HISS predicts that LaRhSi3 [Fmm2] has an atomic volume of 18 Å³/atom.

vdW-DF-cx predicts that Cd2Ge2AsP3 [No. 5] (under uniaxial strain of +2% in the [100] direction) has a computed energy gap of 0.3 eV.

DFT (PBEsol) predicts that antiperovskite tetracobalt nitride has a ΔH_f of 0.0 eV per atom.

optB88-vdW predicts that L1₂-ordered Pt3Ag (under uniaxial strain of -1% in the [110] direction) has an atomic volume of 16 Å³/atom. Experiment gives unstrained Pt3Ag (Pm-3m) a volume of 14.83 Å³/atom (diffraction).